When ZnBeTe2 [#122] is calculated with r2SCAN+rVV10, the magnetic moment is 0.00 μB/atom.
We ran r2SCAN on BaCdOS [Cmcm] and found that its magnetic moment is 0.00 μB/atom.
We ran AMSET, without screening, in r2SCAN with spin-orbit coupling on NaAlSn5 [P1] (temperature: 900, carriers: holes, doping: 19) and found that its S (AMSET, p = 10¹⁹ cm⁻³, T = 900 K) is 510 uV/K.
We ran r2SCAN on PbP [#51] and found that its crystallographic density Dx is 6.93 g/cm3, its energy above the convex hull of competing phases is 23 meV per atom and its DOS at EF is 0.25 per eV per atom.
We ran r2SCAN+rVV10 on selenium(IV) oxide [#176] (window: 120 400) (remark: with a line 93% as strong at 187 cm⁻¹) and found that its frequency of the most intense Raman mode in the 120–400 cm⁻¹ range is 255 1/cm.
When the (210) surface of D4-ordered silver antimony telluride is calculated with r2SCAN, the surface energy σ is 0.32 J/m2.
When cesium strontium iodide [#63] is calculated with HSE06, the theoretical band gap is 4.84 eV.
We ran HSE06 on KBC5 [Pmm2] and found that its E_form is -0.12 eV per atom.
When FeIrO2 [R-3m] is calculated with r2SCAN+U, the magnetic moment is 1.08 μB/atom.
We ran r2SCAN+rVV10 on InGeS [#166] and found that its E_form is -0.46 eV per atom.
When Be2Si5S12 [#111] (temperature: 300) is calculated with Boltzmann equation in PET-MAD, on a structure that the potential relaxed and DFT didn't, the coherence fraction κC/κL at 300 K (MLIP, BTE) is 4.20 %, the fraction of the scattering of heat-carrying phonons arising from four-phonon (4ph) processes at 300 K in a Boltzmann transport calculation with a machine learning interatomic potential (MLIP) is 8.6 %, the mean free path above which phonons carry half of the heat at 300 K (Boltzmann transport, machine-learned potential) is 32.0 nm, the MLIP lattice thermal conductivity in the a direction at 300 K from the phonon BTE is 4.14 W/mK, the phononic thermal conductivity κph parallel to the crystallographic b axis at 300 K from the BTE with a machine learning potential (MLP) is 4.14 W/mK and the lattice thermal conductivity along [001] at 300 K obtained by solving the BTE with MLIP force constants is 10.73 W/mK.
We ran r2SCANh on Rb4NaLu3Ta2O12 [C2] and found that its theoretical direct gap Eg^dir is 4.96 eV, its crystallographic density Dx is 6.54 g/cm3 and its energy above the convex hull of competing phases is 38 meV per atom.
We ran r2SCAN on K2Nb2O5 [#123] and found that its cell volume per atom is 14.4 A^3/atom.
When infinite-layer CaCuO2 is calculated with r2SCAN+U+rVV10 with independent particles and r2SCAN+U+rVV10's gap, the polarization-dependent absorption edge shift is 0.19 eV and the high-frequency dielectric constant ε∞ in the independent-particle approximation is 6.58.
We ran HSE06 on byströmite (magnesium antimonate) and found that its theoretical band gap is 3.30 eV. In experiments on it, the optical gap is 4.3 eV (powder, optical).
We ran r2SCAN on the (100) surface of NiPtS2 [#47] (no spin) and found that its surface energy σ is 0.88 J/m2.